Computed values

Compound  Space group  System  Theory  Remark  Result  experiment
Sc4Pt2GeAs  Pm  interstitial H  r2SCAN  -  binding energy of one added H atom 0.17 eV; volume that one added H atom takes up -2.4 Å³; change of the cell's net moment with one H atom added 0.00 μB  -
TlSc4S3  P63/mmc, hexagonal  -  r2SCAN  -  share of the equilibrium shape on {0001} 1.1 %  -
Zr2Ir6B  Fm-3m, cubic  (311) face  r2SCAN  -  work function 4.56 eV  -
Sm2TlTe  Cmcm, orthorhombic  -  r2SCAN+rVV10  -  bulk modulus 65 GPa  -
InGe2SbTe5  P3m1, trigonal  nonmagnetic calculation  r2SCAN+rVV10  -  density 6.32 g/cm³; cohesive energy 3.05 eV/atom; states at Fermi level 0.071 per eV per atom  InGe2SbTe5 (trigonal, P-3m1): density 6.4356 g/cm³ (X-ray density from lattice parameters)
BaAl2O(BO3)2  R32  -  an estimate of Ce³⁺'s light (r2SCAN+U ΔSCF and a learned potential's force constants)  -  estimated Stokes shift of Ce³⁺ 0.11 eV; estimated width of each of Ce³⁺'s two emission bands at 300 K 136 meV  -
yttrium selenate (Y2(SeO4)3)  Pbcn, orthorhombic  -  r2SCAN  -  volume 18.0 Å³ per atom  -
Y3AgS  Pnma  -  r2SCAN  -  formation energy -1.03 eV per atom  -
Y2SbSe  R-3m, rhombohedral  -  r2SCAN, quasi-harmonic to first order  -  mean linear thermal expansion at 300 K by r2SCAN 11.8 10⁻⁶/K; mean linear thermal expansion from 300 to 1000 K by r2SCAN 12.2 10⁻⁶/K; mean Grüneisen parameter at 300 K by r2SCAN 1.65; thermal pressure coefficient at 300 K by r2SCAN 2.47 MPa/K  -
ordered Ga0.2Al0.8Sb  Imm2, orthorhombic  (152) face  r2SCAN  -  surface energy 0.64 J/m²  -
KBaAg2Po4  I4mm, tetragonal  -  r2SCAN  -  density 7.49 g/cm³; energy above competing phases -10 meV/atom; cohesive energy 2.90 eV/atom; states at Fermi level 0.22 per eV per atom  -
SrPtIn2  Cmcm  -  r2SCAN+rVV10  -  volume 24.1 Å³ per atom  -
Ti2Nb2C3  R-3m  -  r2SCAN  -  volume 12.0 Å³ per atom  -
Zn2TaN3  Cmc21, orthorhombic  -  r2SCANh  -  volume 12.6 Å³ per atom  -
chalcopyrite copper indium diselenide  -  interstitial H (H_i)  a hydrogen-like model (on r2SCAN's band mass)  a hydrogen-like estimate  defect's donor level, below the conduction-band bottom 0.00 eV; defect's deepest level, from the nearer band edge 0.00 eV  -
La4Ga2O9 cuspidine  -  -  r2SCAN  -  volume 16.3 Å³ per atom  volume 16.34 Å³/atom (diffraction)
CoBeGe2P4  I-4, tetragonal  -  r2SCAN  -  density 3.84 g/cm³; cohesive energy 3.94 eV/atom  -
potassium calcium fluoride (KCaF3)  Pm-3m, cubic  -  r2SCAN  -  shear modulus 28 GPa; Young's modulus 72 GPa  -
Ti8H  P-3m1, trigonal  -  r2SCAN  -  elongation of the equilibrium shape 1.02; flatness of the equilibrium shape 1; share of the equilibrium shape on its main form of face 21 %; mean surface energy of the equilibrium shape 2.05 J/m²; formation energy of a 5 nm particle 0.200 eV per atom; sphericity of the equilibrium shape 0.97  -
ZnGa2SiAs4  I-42m, tetragonal  -  r2SCAN+rVV10  -  volume 21.9 Å³ per atom  -
Mn2Fe3Al4  C2/m, monoclinic  (010) face  r2SCAN  -  surface energy 1.76 J/m²  -
chromium sulfide chloride (CrSCl)  Pmmn, orthorhombic  -  r2SCAN+rVV10  -  bulk modulus 37 GPa  -
TiTeSe  P3m1  -  HSE06 with spin-orbit coupling  -  calculated band gap 0.00 eV  -
NiVTe2  Pmna, orthorhombic  -  r2SCAN  -  volume 23.1 Å³ per atom  -
ScTi4N6  Cmcm  dilute Pt solute  r2SCAN  -  heat of solution of Pt 2.39 eV; heat of solution of Pt at saturation 2.44 eV; change of volume by one atom of Pt 2.6 Å³  -
LaAu  Cmcm  -  r2SCAN+rVV10  -  density 10.24 g/cm³; energy above competing phases -73 meV/atom; cohesive energy 4.89 eV/atom; states at Fermi level 0.61 per eV per atom  -
Bi2Sn2Te5  P-3m1  -  rev-vdW-DF2  -  formation energy -0.26 eV per atom  -
PdIn2  Fm-3m  -  r2SCAN  -  magnetic moment 0.00 μB per atom  -
LiSr12Cu11Sc12Se36  Imm2, orthorhombic  -  r2SCAN  -  density 5.21 g/cm³; energy above competing phases 4 meV/atom; cohesive energy 4.57 eV/atom  -
Y3Pt  Pnma, orthorhombic  -  PBEsol  -  magnetic moment 0.00 μB per atom  -
monoclinic niobium ditelluride  C2/m, monoclinic  neutral Te-site vacancy (V_Te), Te-rich chemical potentials  r2SCAN+rVV10  -  formation energy 2.21 eV  -
SnSb4Se7  P-3m1  (10-13) surface  r2SCAN+rVV10  perhaps lowered by a distortion  surface energy 0.30 J/m²  -